Computed values

1. As4 Cd2 Ge1 Pb1 in I-4: WC volume 27.7 Å3/atom
2. Ge4 S1 Sn1 Te4 in R3m, +1.5% equibiaxial strain in (11-20), other strain components zero: rev-vdW-DF2 theoretical minimum vertical band gap 0.653 eV
3. Hf1 Se2 Sn1 Te2, atomically thin sheet, both in-plane lattice constants changed by +1.5%: PBE (remark: doubtful) electron work function 5.52 eV
4. MoW3Te8 in Imm2, -2.25% uniaxial strain along [001], other dimensions held: rev-vdW-DF2 theoretical minimum vertical band gap 0.918 eV
5. B2 NiMn, at 10 GPa: MS2 DOS near EF (about ±0.2 eV) 0.705 states/eV per atom, mean magnitude of the group velocity on the Fermi surface 3.495 10⁵ m/s, spin polarisation of the electronic states near the Fermi level -50.74 %, largest single-site spin moment (m_max) 3.478 μ_B
6. wurtzite zinc sulfide in P6_3mc: PBE volume 20.2 Å3/atom [experimental value: volume = 19.81 Å³/atom (diffraction)]
7. I1 Sc1 Se2 Sn1 in I-4m2: r2SCAN (remark: doubtful: it includes the strain energy of another functional's geometry) E_form -1.03 eV atom⁻¹
8. PtHgIn in P3m1: r2SCAN lattice parameter a 4.570 angstrom, c-axis lattice parameter 11.06 angstrom, ρ 12.72 g/cm3, mean NN distance 2.747 angstrom, shortest bond length from Hg to its first coordination sphere 2.764 angstrom, maximum distance from Hg to its first-shell neighbors 3.243 angstrom
9. Hf1 O6 Zr2 in C2, -2% uniaxial strain parallel to [001]: HSE06@PBE theoretical minimum vertical band gap 6.185 eV
10. ordered CoGa0.5Al0.5 in P4/mmm, +1.6% biaxial strain parallel to (100): optB88-vdW (remark: without LO-TO splitting) highest Γ-point phonon frequency 334 1/cm
11. W3S4Se2, sheet, -3% uniaxial strain along a shortest lattice vector: PBE (remark: doubtful) valence band maximum below the vacuum level 5.09 eV
12. Bi3 Sb1 Te6, atomically thin sheet, uniaxial Δa/a0 = -1.2%, with a the shortest lattice vector: PBE E_strain 0.869 meV atom⁻¹, σ2D (uniaxial, tensile positive) -0.642 N/m
13. Ag3Sn in P-6m2, at 5 GPa: LDA lattice parameter a 2.959 angstrom, c-axis lattice parameter 9.132 angstrom, ρ 10.61 g/cm3, mean NN distance 2.812 angstrom, shortest bond length from Sn to its first coordination sphere 2.931 angstrom, maximum distance from Sn to its first-shell neighbors 2.959 angstrom [experimental value: Ag3Sn (Cu3Ti type (oP8), Pmmn) at ambient pressure: density = 9.93 g/cm³]
14. Cd1 O3 Sn2 in C2/m, +2.4% uniaxial strain parallel to [010]: r2SCAN electron effective mass 0.47 mₑ
15. Co1 Pd1 in P-6m2: PET-OMat-S (machine-learned potential) E_form 0.10 eV atom⁻¹
16. C4 Hf1 Si3 in P3m1: PET-OMat-S (machine-learned potential) lowest Γ-point phonon frequency excluding acoustic modes (imaginary reported as negative) 74.56 1/cm
17. Hf1 Se1 Te1, atomically thin sheet, both in-plane lattice constants changed by +3%: WC E_vac − E_CBM 4.72 eV
18. Co1 Cu1 in P-6m2, at the lattice parameters of CoPd: PBEsol mean NN distance 2.602 angstrom, Cu-site bond length averaged over the 12 nearest neighbours 2.627 angstrom
19. Ga2 In1 O6 Sc1 in R3, at 12 GPa: PBEsol theoretical band gap Eg 3.19 eV
20. hexagonal zinc selenide, +1.2% biaxial strain parallel to (10-10): PBEsol+D3 E_strain 2.229 meV atom⁻¹, mean in-plane stress (negative in compression) 1.270 GPa
21. Mn3Fe3Ga2 in Amm2: PBEsol DOS near EF (about ±0.2 eV) 0.934 states/eV per atom, spin polarisation of the electronic states near the Fermi level 33.64 %, largest single-site spin moment (m_max) 1.839 μ_B
22. zinc-blende cadmium sulfide in F-43m, +2% biaxial strain parallel to (001): PBE (remark: without LO-TO splitting) highest Γ-point phonon frequency 214 1/cm [experimental value: CdS (F-43m): highest zone-centre phonon = 246 cm⁻¹ (film, 4.1 nm, 100 K, in situ resonant Raman)]
23. Ga1 N2 Y1 in P4/mmm: PBE theoretical band gap Eg 0.00 eV
24. O6 Sc3 Y1 in R3, +0.8% uniaxial strain parallel to [0001]: SevenNet-0+D3(BJ) (machine-learned potential) E_strain 0.381 meV atom⁻¹, uniaxial normal stress (compression negative) 1.164 GPa